Ca4Al2(CO3)(OH)12·5H2O (P1): theory against experiment

### Formation energy
| source | value | notes |
|---|---|---|
| lab | -8250 kJ/mol for Ca4Al2(CO3)(OH)12(H2O)5, or -1.745 eV/atom | formation enthalpy, 298 K |
| r²SCAN+rVV10 | -1.766 eV/atom | calculated |

### Volume
| source | value | notes |
|---|---|---|
| lab | 8.84 Å³/atom | diffraction |
| r²SCAN+rVV10 | 8.45 Å³/atom | calculated |

### Density
| source | value | notes |
|---|---|---|
| lab | 2.17 g/cm³ | monocarboaluminate |
| r²SCAN+rVV10 | 2.28 g/cm³ | calculated |